{"compound": "Co₃Cu₂Al₈", "space_group": "Cmmm", "method": "DFT (PBEsol)", "Debye temperature derived from elastic moduli [K]": 541.2}
{"compound": "ZrNbSb", "space_group": "Pnma", "method": "DFT (PBEsol)", "lowest zone-center optical phonon frequency (negative if imaginary) [cm⁻¹]": 59.64}
{"compound": "L12 TaIr₃", "method": "r2SCAN meta-GGA", "V/N [Å³ per atom]": 15, "measured": "volume = 14.67 Å³/atom (diffraction)"}
{"compound": "WRh₅", "space_group": "P6̄2m", "system": "(101̄0) facet, 16.3-Å-thick slab", "method": "MACE-MPA-0 (machine-learned potential)", "surface energy [J m-2]": 2.6}
{"compound": "MgScNi₄", "space_group": "F4̄3m", "system": "neutral Sc vacancy (V(Sc)), 24-atom simulation cell", "method": "MS1", "D(E) averaged from about 0.4 eV below to about 0.4 eV above E_F [states/eV per atom]": 0.908}
{"compound": "V3Mo5N8", "space_group": "P-6m2", "system": "In substituting for Mo (site 1 of 3), 20% In", "method": "HSE06 hybrid DFT", "D(E) averaged from about 0.4 eV below to about 0.4 eV above E_F [states/eV per atom]": 0.296, "DOS spin polarization near E_F [%]": 8.41, "total magnetic moment per cell [Bohr magnetons]": 3.066, "maximum site-projected spin moment [Bohr magnetons]": 1.556}
{"compound": "SrZrO3", "space_group": "Pnma", "system": "Mo substituting for Zr, 25% Mo", "method": "r2SCAN meta-GGA", "unit-cell parameter a [angstrom]": 5.768, "b-axis lattice constant [angstrom]": 8.215, "lattice parameter c [angstrom]": 5.742, "average bond length at the dopant site (6 nearest neighbors) [angstrom]": 2.039, "per-atom volume change ΔV/V_0 [%]": -2.016}
{"compound": "Y₁₂Ni₆Sn", "space_group": "Im3̄", "system": "neutral Y vacancy (V(Y)), 38-atom simulation cell", "method": "DFT-LDA", "D(E) averaged from about 0.4 eV below to about 0.4 eV above E_F [states/eV per atom]": 0.884}
{"compound": "LiTaCoGa", "space_group": "F4̄3m", "system": "(110) facet, 6.2-Å-thick slab", "method": "MACE-MPA-0 (machine-learned potential)", "surface energy [J m-2]": 1.9}
{"compound": "TiV4Cr", "space_group": "C2/m", "system": "(010) surface, 10.4 Å film", "method": "SCAN+rVV10", "remark": "doubtful: it includes the strain energy of another functional's geometry", "surface energy [J m-2]": 2.7}
{"compound": "Na3Ba3PBi2", "space_group": "P-62m", "system": "(10-10) surface, 7.2 Å film", "method": "DFT (PBEsol)", "ionization energy [eV]": 3.0}
{"compound": "In3AlAsSb3", "space_group": "Amm2", "system": "S substituting for As, 1 in 4", "method": "HSE06 hybrid DFT", "calculated energy separation between the highest filled and lowest empty states [eV]": 0.000}
{"compound": "In₆P₂As₃Sb", "space_group": "Pmm2", "system": "neutral In vacancy (V(In)) (site 4 of 4), 24-atom supercell, elemental reference states", "method": "PET-OMAD-S (machine-learned potential)", "energy of formation [eV]": 2.4}
{"compound": "Pd4Te", "space_group": "P-421c", "system": "(110) surface, 7.6 Å film", "method": "r2SCAN meta-GGA", "D(E) averaged from about 0.2 eV below to about 0.2 eV above E_F [states/eV per atom]": 0.662}
{"compound": "ScAl₂", "space_group": "P6₃/mmc", "system": "(101̄0) facet, 13.8-Å-thick slab", "method": "HISS", "D(E) averaged from about 0.2 eV below to about 0.2 eV above E_F [states/eV per atom]": 0.500}
{"compound": "CsK₂Br₃", "space_group": "Immm", "system": "neutral Br vacancy (V(Br)) (site 2 of 2), 30-atom supercell, elemental reference states", "method": "DFT-LDA", "energy of formation [eV]": 4.3}